Simulation summary

[HSE06+D3(BJ)] Hf₂SnS₅Te [P3m1], +1.5% biaxial strain in the (0001) plane (remark: doubtful: the average over energy may be far from the value at the Fermi level itself, and can even change the other way): near-Fermi-level density of states (DOS, window half-width ≈ 0.2 eV) = 0.054 states/eV per atom
[LDA] CuGe₄Se₃Te₂ [I4mm]: near-Fermi-level density of states (DOS, window half-width ≈ 0.2 eV) = 0.389 states/eV per atom
[PBEsol] PdCuSn4 [P4/mmm]: atomic volume = 22.0 Å³ per atom
[MS-B86bl] AgSnTlS₃ [Cmcm], +1.6% biaxial strain in the (001) plane: strong-absorption onset (α = 10 μm⁻¹) = 1.548 eV, reflectance at 589 nm = 36.92 %, refractive index at a wavelength of 589 nm = 3.996, refractive index at a wavelength of 193 nm = 1.526, extinction coefficient κ (λ = 193 nm) = 1.497
[r2SCAN] Pt₄CuAl₃ [Pmmm], at 1.5 GPa: near-Fermi-level density of states (DOS, window half-width ≈ 0.2 eV) = 0.245 states/eV per atom
[LDA] Ti₄PbSiC₂ [P-6m2]: near-Fermi-level density of states (DOS, window half-width ≈ 0.2 eV) = 0.395 states/eV per atom
[OFR2] Pt2S3Te [P-1], at 2 GPa: calculated VBM–CBM gap = 0.00 eV
[r2SCAN+rVV10] RuFeP₄ [P2/m]: electron effective mass m* = 1.14 m₀
[LDA] Freon 13 [Cmc2₁], at 3 GPa: atomic volume = 12.2 Å³ per atom
[r2SCAN] Sb₂SeS₂, 2D sheet: a-axis lattice constant = 3.873 Å, b lattice parameter = 11.16 Å, mean nearest-neighbour distance = 2.524 Å, vertical height h between the lowest and highest atoms = 5.250 Å, shortest Sb–neighbor distance in the first coordination shell = 2.422 Å, longest Sb bond length in the first coordination shell = 3.220 Å
[PBEsol] dilithium peroxide [Fm-3m]: near-Fermi-level density of states (DOS, window half-width ≈ 0.2 eV) = 1.234 states/eV per atom, mean Fermi velocity ⟨vF⟩ = 2.533 10⁵ m/s, E − E(P63/mmc) = 509.2 meV atom⁻¹
[PBEsol] YTiGe [P4/nmm]: atomic volume = 20.3 Å³ per atom [expt.: volume 20.85 Å³/atom (diffraction)]